{"formula": "Zr2SiAsTe2", "sg": "P-4m2", "xc": "optB86b-vdW", "cell volume per atom [A^3/atom]": 23.0}
{"formula": "rhombohedral O3 Te1", "sg": "R-3c", "case": "non-spin-polarized", "xc": "HSE06 hybrid DFT", "theoretical minimum direct band gap [eV]": 3.01, "mass density [g/cm3]": 6.32, "experimental value": "O3 Te1 (R-3c): density = 5.07 g/cm³"}
{"formula": "orthorhombic Hg1 S2 Se1 Zn2", "sg": "Cmc2₁", "xc": "r2SCAN+rVV10", "cell volume per atom [A^3/atom]": 22.2}
{"formula": "cubic Ca3 Ni4 Si4", "sg": "I-43m", "xc": "r2SCAN meta-GGA", "A({100})/A_total from the Wulff construction [%]": 0.0}
{"formula": "(001) orthorhombic ordered Mg₀.₂₅Cd₀.₇₅Te surface", "sg": "Amm2", "xc": "r2SCAN meta-GGA", "γ_surf [J/m^2]": 0.36}
{"formula": "Ho2Rh3In", "sg": "P-3m1", "xc": "r2SCAN meta-GGA", "mass density [g/cm3]": 11.40, "formation energy ΔEcp relative to the most competing phases [meV/atom]": 18, "D(EF) [per eV per atom]": 0.31}
{"formula": "monoclinic In3 S5 Tl1", "sg": "C2/m", "xc": "r2SCAN meta-GGA", "B0 [GPa]": 38}
{"formula": "(11-23) rhombohedral I3 Li1 Pb1 surface", "sg": "R-3", "xc": "r2SCAN+rVV10", "γ_surf [J/m^2]": 0.19}
{"formula": "monoclinic Ge3 Ni2 O8", "sg": "C2/m", "xc": "HSE06 hybrid DFT", "net magnetization [Bohr magnetons per atom]": 0.00}
{"formula": "ZrGa", "sg": "Fm-3m", "xc": "r2SCAN meta-GGA", "cell volume per atom [A^3/atom]": 20.7, "experimental value": "ZrGa (I41/amd): volume = 19.20 Å³/atom (diffraction)"}
{"formula": "Ca16Mo15SiO48", "sg": "P-1", "xc": "r2SCAN+U", "net magnetization [Bohr magnetons per atom]": 0.03}
{"formula": "tetragonal Pd5 Sb1 Sc1", "sg": "P4/mmm", "xc": "r2SCAN meta-GGA", "cell volume per atom [A^3/atom]": 17.1}